{"compound": "L10 iron platinum", "measured": "net moment = 1.7 μB/atom", "method": "r²SCAN", "net magnetic moment μ [μ_B/atom]": 1.8}
{"compound": "Co4HfV3", "space_group": "Im-3m", "method": "r2SCAN-L", "net magnetic moment μ [μ_B/atom]": 0.9}
{"compound": "Cu3Au-type Ni3Mn", "system": "on the lattice of Ni3Pd", "measured": "unstrained Ni3Mn (Cu3Au type, Pm-3m): saturation moment per atom = 1.1 μB (0 K, ordered state)", "method": "MGGAC", "net magnetic moment μ [μ_B/atom]": 1.4}
{"compound": "PtMn3B2", "space_group": "Fmm2", "method": "r2SCAN+rVV10", "net magnetic moment μ [μ_B/atom]": 1.6}
{"compound": "SrRuIrO6", "space_group": "P312", "method": "MGGAC", "remark": "doubtful", "net magnetic moment μ [μ_B/atom]": 0.1}
{"compound": "CrFe4Cu", "space_group": "F-43m", "method": "r²SCAN", "net magnetic moment μ [μ_B/atom]": 2.4}
{"compound": "MnC2", "space_group": "P6/mmm", "system": "on the lattice of MnB2", "method": "LDA", "net magnetic moment μ [μ_B/atom]": 0.0}
{"compound": "Hf2Zr2VMoNi2", "space_group": "I4mm", "method": "BEEF-vdW", "net magnetic moment μ [μ_B/atom]": 0.2}
{"compound": "Mg2EuAs2", "space_group": "P-3m1", "system": "-1% biaxial strain in the (0001) plane", "method": "LDA", "net magnetic moment μ [μ_B/atom]": 1.4}
{"compound": "Fe2Ni3Cu", "space_group": "P4/mmm", "method": "LDA", "net magnetic moment μ [μ_B/atom]": 1.1}
{"compound": "cubic antiperovskite Fe3ZnC", "method": "HISS", "net magnetic moment μ [μ_B/atom]": 1.7}
{"compound": "Ti3Cu4", "space_group": "I4/mmm", "system": "-1% biaxial strain in the (001) plane", "method": "PBEsol", "net magnetic moment μ [μ_B/atom]": 0.1}
{"compound": "GdIr2Si2", "space_group": "I4/mmm", "system": "+2% biaxial strain in the (001) plane, other dimensions held", "method": "r²SCAN", "net magnetic moment μ [μ_B/atom]": 0.0}
{"compound": "V4S5Te3", "space_group": "P3m1", "method": "rVV10", "net magnetic moment μ [μ_B/atom]": 0.3}
{"compound": "chi-WCo3", "system": "+3% biaxial strain in the (10-10) plane, other dimensions held", "method": "optB88-vdW", "net magnetic moment μ [μ_B/atom]": 0.2}
{"compound": "manganese orthostannate (Mn2SnO4)", "space_group": "Cmmm", "measured": "Mn2SnO4 (spinel, Fd-3m): saturation moment per atom = 0.05 μB (0 K)", "method": "AM05", "net magnetic moment μ [μ_B/atom]": 0.0}
{"compound": "Au2NiIn", "space_group": "I-4m2", "system": "on the lattice of Au2AgIn", "method": "PBEsol", "net magnetic moment μ [μ_B/atom]": 0.0}
{"compound": "VWRhNi", "space_group": "Pmmm", "system": "on the lattice of VWRhPt", "method": "PBEsol", "net magnetic moment μ [μ_B/atom]": 0.0}
{"compound": "Fe3MnB2", "space_group": "Fmm2", "method": "r2SCAN+rVV10", "net magnetic moment μ [μ_B/atom]": 1.6}
{"compound": "Mn3N", "space_group": "P6322", "method": "r²SCAN", "remark": "not the ground state", "net magnetic moment μ [μ_B/atom]": 2.3}
{"compound": "BaMn2SbAs", "space_group": "I4mm", "method": "HSE06", "remark": "not the ground state; doubtful: it relaxed to a cell whose proportions differ from the given one's by over 8%", "net magnetic moment μ [μ_B/atom]": 2.0}
{"compound": "L21 Co2FeAl", "system": "-3.6% uniaxial strain along [001], other dimensions held", "measured": "unstrained Co2FeAl (Fm-3m): saturation moment per atom = 1.38 μB (at 4.2 or 5 K)", "method": "MVS", "net magnetic moment μ [μ_B/atom]": 1.3}
{"compound": "WVS3Se", "space_group": "P3m1", "system": "+1.5% biaxial strain in the (0001) plane", "method": "PBEsol+SOC", "net magnetic moment μ [μ_B/atom]": 0.1}
{"compound": "Sr4Mn4SnGe3", "space_group": "I4mm", "method": "r²SCAN", "remark": "not the ground state", "net magnetic moment μ [μ_B/atom]": 1.5}